Simulation summary

Q: What does DFT (PBEsol) give for Pb at the Mo position (Pb_Mo) in molybdenum cobalt silicide (MoCoSi) [F4̄3m] (1/8 substitution) (remark: doubtful)?
A: The density of states within about 0.4 eV of the Fermi energy is 0.786 states/eV per atom.

Task: estimate the DFT (PBE) result for a neutral Zr antisite on the Hf site (Zr_Hf) (next to 2 S and 4 Se) in a sheet of Hf₂ZrS₃Se₃ (cell size N_atoms = 27).
Answer: vertical distance between the top and bottom atoms 3.265 angstrom, average nearest-neighbor outward relaxation at the defect site 0.013 angstrom and maximum atomic displacement in the host lattice 0.016 angstrom

Q: What does MACE-MPA-0 (machine-learned potential) give for the (110) ordered Mg₀.₅Cd₀.₅Se surface [I4̄2d] (17.0 Å thick film)?
A: The γ_surf is 0.36 J/m2.

Q: What does DFT-LDA give for Li at the Ag position (Li_Ag) in RuNi₂AgAl₄ intermetallic [P4/mmm] (1/4 substitution)?
A: The energy of substitution is -0.45 eV.

Q: What does DFT (r2SCAN) give for Si?
A: The atomic volume is 20.1 A^3/atom.
Experimentally, Si (Fd-3m) has a volume of 20.02 Å³/atom (diffraction).

Q: What does DFT (r2SCAN) give for P at the Si position (P_Si) (site 2 of 5) in lead silicide (Pb₃Si₅) [Pmm2] (1/20 substitution)?
A: The density of states within about 0.4 eV of the Fermi energy is 0.297 states/eV per atom.

Task: estimate the DFT (PBEsol) result for Fe at the Ni position (Fe_Ni) in CaF2-type NiSi₂ (1/16 substitution).
Answer: unit cell dimension a 5.377 angstrom, doped-site bond distance d_avg, averaged over the 8 nearest neighbours 2.300 angstrom and atomic volume change ΔΩ/Ω_0 -0.521 %

Q: What does DFT (PBEsol) give for the (010) surface plane of TiTaAl₄ intermetallic [Amm2] (5.8 Å thick film)?
A: The density of states within about 0.2 eV of the Fermi energy is 0.623 states/eV per atom.

Q: What does PET-OMat-S (machine-learned potential) give for the (010) surface plane of cobalt gold silicide (CoAuSi₂) [Pmc2₁] (18.1 Å thick film)?
A: The γ_surf is 1.18 J/m2.

Q: What does DFT (PBE) give for FeCo₂Ni₅ intermetallic [Pm]?
A: The net spin moment is 1.14 μB per atom.

Task: estimate the PET-OMat-S (machine-learned potential) result for aluminum vanadium carbide (AlVC₂) [P6₃mc].
Answer: bulk elastic modulus 157 GPa

Task: estimate the DFT (r2SCAN) result for a neutral Al-site vacancy (V_Al) (site 1 of 2) in Pd₃Li₃Al₂ intermetallic [Pmm2] (cell size N_atoms = 32).
Answer: density of states within about 0.4 eV of the Fermi energy 0.351 states/eV per atom

Task: estimate the DFT (PBE) result for the (112̄0) ordered In₀.₅Al₀.₅N surface [P3m1] (9.8 Å thick film).
Answer: conduction band minimum below the vacuum level 4.12 eV

Task: estimate the vdW-DF-cx result for the (110) surface plane of NbRu₂Al intermetallic [Fm3̄m] (6.4 Å thick film) (remark: doubtful: it includes the strain energy of another functional's geometry).
Answer: γ_surf 3.02 J/m2

Task: estimate the SevenNet-l3i5 (machine-learned potential) result for ordered HgTe₀.₅Se₀.₅ [P4̄m2].
Answer: bulk elastic modulus 38 GPa

Q: What does PET-OMat-S (machine-learned potential) give for HfNbCN [P4/mmm] (remark: without LO-TO splitting)?
A: The highest phonon wavenumber at q = 0 (without LO–TO splitting) is 527 cm-1.

Q: What does PBEsol+D3 give for the (110) surface plane of cadmium telluride (CdTe) (13.8 Å thick film)?
A: The conduction band minimum below the vacuum level is 3.93 eV.
Experimentally, CdTe (zinc blende, F-43m) has an electron affinity of 4.3 eV.

Q: What does DFT (PBEsol) give for the (112̄0) omega-phase Ti surface (4.5 Å thick film)?
A: The workfunction is 3.99 eV.
When Ti (P63/mmc) is measured, the work function is 4.33 eV.

Q: What does PET-OMAD-S (machine-learned potential) give for AgAuHg₂Te₂I₂ [Pmc2₁]?
A: The formation energy from the elements is -0.17 eV per atom.

Task: estimate the revPBE result for VMoNi₄ intermetallic [C2/m].
Answer: calculated band gap 0.00 eV

Task: estimate the DFT (PBEsol) result for ordered GaAs₀.₄Sb₀.₆ [R3m].
Answer: calculated band gap 0.00 eV

Q: What does DFT (PBEsol) give for B substituting for Si (site 4 of 4) in SnSi4Ge5 [Cm] (1 in 12)?
A: The energy of substitution is 0.77 eV.

Task: estimate the SevenNet-l3i5+D3(BJ) (machine-learned potential) result for a neutral Ga vacancy in β-GaS [P63/mmc] (32-atom cell, Ga-rich).
Answer: formation energy 2.93 eV

Q: What does DFT (PBEsol) give for vanadium at the Os position in osmium oxide (OsO₂) [P4₂/mnm] (1/8 substitution)?
A: The unit cell dimension a is 4.488 angstrom, the lattice parameter c is 3.144 angstrom, the doped-site bond distance d_avg, averaged over the 6 nearest neighbours is 1.939 angstrom and the atomic volume change ΔΩ/Ω_0 is -0.785 %.